First-principles data

| Compound | Functional | Average volume per atom [Å3/atom] | measured |
|---|---|---|---|
| scheelite ThGeO$_4$ | HSE06 hybrid DFT | 12.7 | ThGeO4 (I41/amd): volume = 14.24 Å³/atom (diffraction) |